Simulation summary

CdZrZn [P4/nmm, No. 129] / LDA / density of states within about 0.4 eV of the Fermi level: 0.538 states/eV per atom
LuH₂Se₂Cl [P2₁/m, No. 11] / ωB97X / calculated smallest direct gap: 7.389 eV
TiSi₃C₄ [P3m1, No. 156] / LDA / hole mass (harmonic mean over directions): 0.737 m_e
ordered Al₀.₅In₀.₂₅Ga₀.₂₅P₀.₂₅Sb₀.₇₅ [Amm2, No. 38] / r2SCAN / formation energy: -0.23 eV/atom
In2Ga3P4As [R3m] / r2SCAN-L / electron effective mass: 0.08 m_e
InTaO4 [Cmmm], +3% biaxial strain in the (001) plane / SCAN+rVV10 / volume: 12.8 Å³/atom [measured: unstrained InTaO4 (P2/c): volume = 11.98 Å³/atom (diffraction)]
Na2HgSiSe4 [I-42m] / r2SCAN / electron effective mass: 0.19 m_e
Sr₃ZnGe₃Si₂ [P6̄2m, No. 189] / r2SCAN / density: 4.579 g/cm³ / mean distance to the nearest neighbour: 2.688 Å / lattice constant a: 7.344 Å / lattice constant c: 4.677 Å / mean distance from the Ge site to its 12 nearest neighbours: 3.315 Å
gamma-TaNO, -2.4% (001) biaxial strain / r2SCAN (remark: without LO-TO splitting) / highest zone-center phonon: 1018 cm-1 [measured: unstrained TaNO (P21/c): highest zone-centre phonon = 835 cm⁻¹ (powder, Raman at ambient conditions)]
Cd₅HgS₄Se₂ [P3̄m1, No. 164] / PBEsol (remark: without LO-TO splitting) / highest zone-center phonon: 249 cm-1
ordered TiTaSi₀.₂₅Ge₀.₇₅ [Amm2, No. 38], +1.2% (100) biaxial strain / r2SCAN / lowest optical phonon at the zone centre (negative if imaginary): -45.62 cm⁻¹
yuanjiangite (AuSn) / PBEsol / elastic Debye temperature: 168.6 K
Ag₄HfTe₃S [Cm, No. 8] / r2SCAN+rVV10+SOC / calculated band gap: 1.50 eV
ZrPd₃B [Pm3̄m, No. 221] / HSE06 (remark: without LO-TO splitting) / highest zone-center phonon: 481 cm-1
Mg₂Al₂S₂Se₃ [P3̄m1, No. 164] / r2SCAN+D3(BJ) / lowest optical phonon at the zone centre (negative if imaginary): 39.92 cm⁻¹
Mg₂NiPd [Fm3̄m, No. 225], in the Mg₂NiCu lattice / LDA / magnetic moment: 0.00 μB/atom
BaZnGa₂Al [I4̄m2, No. 119], uniaxial strain ε = +2% along [001] / PBEsol / volume: 21.6 Å³/atom
Ag7Cu [Fmmm] / HSE06 / volume: 17.1 Å³/atom
ScInS₂ [P6₃/mmc, No. 194] / HSE06 / volume: 22.6 Å³/atom
KRbMg₃GeP₄ [P2, No. 3], +2.4% uniaxial deformation along [001], cell otherwise fixed / r2SCAN (remark: without LO-TO splitting) / highest zone-center phonon: 379 cm-1
NaGaS₂ [P3̄m1, No. 164] / LDA / volume: 17.7 Å³/atom
IrPtAl₂ [Fm3̄m, No. 225] / HSE06 / lowest optical phonon at the zone centre (negative if imaginary): 99.54 cm⁻¹
Ba₂CdSeO₆ [Fm3̄m, No. 225] / MACE-MPA-0+D3(BJ) (machine-learned potential) / bulk modulus: 104 GPa
rock-salt aluminum nitride, +1.2% (001) biaxial strain / r2SCAN (remark: without LO-TO splitting) / highest zone-center phonon: 519 cm-1 [measured: AlN (F-43m): highest zone-centre phonon = 646 cm⁻¹ (film, infrared spectroscopic ellipsometry)]
c-boron arsenide / GFN1-xTB (tight binding) / volume: 13.1 Å³/atom [measured: volume = 13.63 Å³/atom (diffraction)]
Ti₄Mo₄C₃N [I4mm, No. 107] / MACE-MPA-0 (machine-learned potential) / bulk modulus: 231 GPa
Sr4ZnIn [P4/mmm] / AM05 / density of states within about 0.2 eV of the Fermi level: 0.692 states/eV per atom
Y₂ScZn₃ [P4/mmm, No. 123] / HSE06 / volume: 21.7 Å³/atom
NaBaLaI₆ [P3, No. 143] / PBEsol (remark: doubtful) / electron effective mass: 9.08 m_e
Ru3As7P5 [P1], +3% uniaxial strain along [010], other dimensions held / r2SCAN / lowest optical phonon at the zone centre (negative if imaginary): 123.2 cm⁻¹
La6MoO12 [R-3], +0.75% biaxial strain in the (10-10) plane / PBEsol / energy relative to the unstrained cell: 1.099 meV/atom / mean in-plane stress, positive in tension: 1.486 GPa
orthorhombic tridymite (silicon dioxide) [C222₁, No. 20], at a pressure of 1.5 GPa / PBEsol (remark: without LO-TO splitting) / highest zone-center phonon: 1240 cm-1 [measured: SiO2 (rutile (stishovite), P42/mnm) at ambient pressure: highest zone-centre phonon = 967 cm⁻¹ (Raman scattering)]